Compound; Symmetry; Case; Theory; Remark; Result; lab value
TiAgAl2; P4/mmm; -; PBEsol; -; "lowest optical phonon frequency at Γ (imaginary shown as negative) 97.23 1/cm; phonon-limited basal-plane resistivity at 300 K 29.09 μΩ-cm; c-axis ρ_e-ph at 300 K 31.95 μΩ-cm; λ_e-ph 0.472; electron mean free path λ (300 K) 4.890 nm"; -
IrF3; R-3c; -; GLLB-SC; -; average electron effective mass 3.32 m_e; -
HfSiC2; R3m; +1.2% biaxial strain in the (0001) plane; SCAN; -; V/N 13 Å3/atom; -
zinc-blende ZnS; F-43m; at 3 GPa; GLLB-SC; -; average electron effective mass 0.21 m_e; ZnS (F-43m) at ambient pressure: electron mass = 0.2 m_e (infrared cyclotron resonance in pulsed fields)
NbMoSi4; Cmmm; -; PBEsol; -; "lowest optical phonon frequency at Γ (imaginary shown as negative) 181.7 1/cm; λ_e-ph 0.218; electron mean free path λ (300 K) 12.52 nm"; -
CaO; -; -; GW (G₀W₀@PBEsol); -; calculated E_gap 6.0 eV; band gap = 7.03 eV
KF; Fm-3m; -; PBE0@PBE; -; calculated E_g (direct) 9.202 eV; band gap = 11.0 eV
RuCuNb2; P4/mmm; -; MACE-MPA-0 (machine-learned potential); without LO-TO splitting; maximum zone-center phonon frequency (no LO-TO splitting) 176 1/cm; -
RuTaAl2; I4/mmm; -; PET-OMAD-S (machine-learned potential); -; bulk modulus K 174 GPa; -
Ti2AlC MAX phase; P63/mmc; -1% biaxial strain in the (0001) plane; PBEsol; -; "phonon-limited basal-plane resistivity at 300 K 8.336 μΩ-cm; c-axis ρ_e-ph at 300 K 33.35 μΩ-cm; λ_e-ph 0.154; electron mean free path λ (300 K) 15.94 nm"; unstrained Ti2AlC (P63/mmc): resistivity = 40 μΩ cm (ceramic), resistivity = 36 μΩ cm (295 K)
rock-salt HfC; Fm-3m; +0.5% biaxial strain in the (110) plane; PBEsol; -; "theoretical density 12.84 g/cc; nearest-neighbor distance averaged over all atoms 2.306 Å; minimum first-shell coordination distance d_min of C 2.306 Å; first-shell C bond distance (max.) 2.315 Å; strain along the (110) plane normal -0.247 %"; unstrained HfC (Fm-3m): density = 12.7 g/cm³ (ceramic, 298 K)
YScGaN3; P3m1; -1.5% biaxial strain in the (0001) plane; PBEsol; -; calculated E_gap 0.7 eV; -
fcc Ir; Fm-3m; -; PW91; -; density of states within about 0.4 eV of the Fermi energy 0.940 states/eV per atom; -
MoP; P-6m2; -; PET-OMAD-S (machine-learned potential); -; bulk modulus K 218 GPa; bulk modulus = 213 GPa (WC-type hexagonal, powder, 300 K, high-pressure synchrotron XRD)
In2NSb; R3m; -; r²SCAN; -; c-axis resistivity–mean free path product 49.51 10⁻¹⁶ Ω m²; -
α-cristobalite SiO2; P41212; at 3 GPa; PET-OMAD-S (machine-learned potential); -; V/N 12 Å3/atom; SiO2 (P41212) at ambient pressure: volume = 14.11 Å³/atom (10 K, diffraction)
alpha-Ti; -; +1.6% biaxial strain in the (0001) plane, other dimensions held; AM05; -; "density of states within about 0.2 eV of the Fermi energy 1.111 states/eV per atom; Fermi-surface average of v_F 2.671 10⁵ m/s; ħω_p (directional average) 3.873 eV; free-carrier plasma energy in the ab plane 3.888 eV; c-axis Drude plasma frequency 3.842 eV; (ρλ)_avg over directions 11.49 10⁻¹⁶ Ω m²"; unstrained Ti (P63/mmc): plasma energy = 2.52 eV (Drude fit by eye to infrared optical constants)
spinel Mg2GeO4; -; +2.25% biaxial strain in the (001) plane; PET-MAD-S 1.6 (machine-learned potential); -; V/N 10 Å3/atom; unstrained Mg2GeO4 (Fd-3m): volume = 10.01 Å³/atom (diffraction)
B4As3N; P-43m; -; PBEsol; -; "polycrystalline longitudinal sound velocity 8.461 km s⁻¹; isotropic aggregate V_S 5.377 km s⁻¹; Debye temperature from elastic constants 781.7 K"; -
HfWSi; P3m1; -; PBEsol; -; formation energy per atom 0.0 eV atom⁻¹; -
In4P3Sb; P-43m; -; PET-OMAD-S (machine-learned potential); -; "G_Hill 27.63 GPa; Young's modulus E in the Hill approximation 71.31 GPa; elastic stiffness constant C11 81.16 GPa; elastic stiffness constant C12 44.45 GPa; elastic stiffness constant C44 36.35 GPa; ν_VRH 0.290"; -
ZnO; -; -; GW (G₀W₀@PBE); -; calculated E_g (direct) 2.041 eV; band gap = 3.37 eV (wurtzite)
SiC; P3m1; at 7.5 GPa; HSE06; -; calculated E_g (direct) 3.931 eV; SiC (cubic, F-43m) at ambient pressure: smallest direct gap = 6.0 eV (300 K)
rock-salt ScN; Fm-3m; +2.4% uniaxial strain along [110]; LDA; -; calculated E_gap 0.0 eV; unstrained ScN (Fm-3m): band gap = 0.9 eV
Na2PtH4; I4/mmm; +2% biaxial strain in the (001) plane; PET-OMAD-S (machine-learned potential); -; "elastic strain energy 1.787 meV per atom; average in-plane stress (σ_xx + σ_yy)/2 (tensile > 0) 1.044 GPa"; -
Hf2Ga; I4/mcm; -; LDA; -; formation energy per atom -0.4 eV atom⁻¹; -
Pb2SnS3; I4/mmm; -; PBEsol; without LO-TO splitting; maximum zone-center phonon frequency (no LO-TO splitting) 200 1/cm; -
WMoBSi; P3m1; -; PBEsol; without LO-TO splitting; maximum zone-center phonon frequency (no LO-TO splitting) 685 1/cm; -
ordered Ge0.25Si0.75; P3m1; -0.5% uniaxial strain along [0001]; r²SCAN; -; average lateral strain 0.067 %; -
Sr2PBr; R-3m; -; PET-MAD-S 1.6 (machine-learned potential); -; formation energy per atom -1.9 eV atom⁻¹; -
TiSiC2; P3m1; -; PBE; -; calculated E_g (direct) 1.075 eV; -
WAs2; C2/m; on the lattice of NbAs2; optB88-vdW; -; density of states within about 0.2 eV of the Fermi energy 0.453 states/eV per atom; -